DFT results

When WMoRu4Rh2 (Amm2) (using the WMoRu4Ag2 cell parameters) is calculated with DFT (r2SCAN), the electronic DOS in a window of about ±0.2 eV centered on the Fermi energy is 0.656 states/eV per atom.
When ScBr2I (C2/m) is calculated with DFT (LDA), the volume per atom is 30.9 Å³ per atom.
When θ-MnN (+1.5% uniaxial strain parallel to [110]) is calculated with DFT (r2SCAN), the mean transverse normal strain is -0.425 %.
When Ba2LaTaO6 (R-3) is calculated with DFT (r2SCAN), the volume per atom is 16.2 Å³ per atom.
When Ni2CoIn3 (Cmmm) is calculated with MACE-MPA-0 (machine-learned potential), the volume per atom is 17.6 Å³ per atom.
We ran hybrid DFT (HSE06) on γ′-Ni3Al (Pm-3m) (+2% uniaxial strain along [001], other dimensions held) and found that its electronic DOS in a window of about ±0.2 eV centered on the Fermi energy is 0.228 states/eV per atom, its spin polarization ratio near the Fermi energy is 20.86 %, its maximum local spin moment is 0.536 Bohr magnetons, its E_strain is 3.201 meV atom⁻¹ and its uniaxial normal stress (compression negative) is 4.588 GPa. When unstrained Ni3Al (cubic Cu3Au type (L1_2), Pm-3m) is measured, the ordered moment is 0.075 μB (for Ni, magnetisation).
We ran PET-MAD-S 1.6 (machine-learned potential) on Cu2ScAlSe4 (I-42m) (under biaxial strain of +0.5% in the (001) plane) and found that its E_strain is 0.218 meV atom⁻¹ and its average of the two in-plane principal stresses (tension taken as positive) is 0.305 GPa.
When NaLaHf2O6 (R3) is calculated with HSE12s, the stiffness matrix element C33 is 204.1 GPa, the stiffness matrix element C44 is 73.84 GPa, the Hill-averaged Poisson ratio is 0.282, the longitudinal wave velocity of the polycrystalline aggregate is 5.816 km/s, the polycrystalline transverse sound velocity is 3.205 km/s and the Debye temperature (elastic) is 449.8 K.